With PBE, we obtain for Bi2O2Se (bismuth oxyselenide) (space group I4/mmm) (ε_biax = +1.6% in the (110) plane) a calculated band gap of 0.48 eV.
Calculations on Zr3Ni5Si8 (space group Pmm2) (at 2 GPa) with LDA yield a calculated band gap of 0.00 eV.
With PBEsol, we obtain for Sc2AlGaO6 (space group R3) ((0001) in-plane biaxial strain of +2.4%, no out-of-plane cell relaxation) a calculated band gap of 4.15 eV.
Calculations on In2GaAlSbAs3 (space group Pmm2) with GW (G0W0@PBE) yield a calculated band gap of 0.74 eV.
With GW (G0W0@PBEsol), we obtain for orthorhombic germanium selenide a calculated band gap of 0.85 eV. Experimentally, it has a band gap of 1.08 eV (powder, optical reflectance).
With r2SCAN, we obtain for Ca3TiCAs2 (space group P-6m2) (at 4 GPa) (remark: not the ground state) a calculated band gap of 0.00 eV.
With HSEsol, we obtain for a free-standing 2D crystal of PtS2 (platinum disulfide) a calculated band gap of 2.61 eV.
With HSE06@PBE, we obtain for AlBP2 (space group P3m1) (ε_biax = +1% in the (0001) plane) a calculated band gap of 1.38 eV.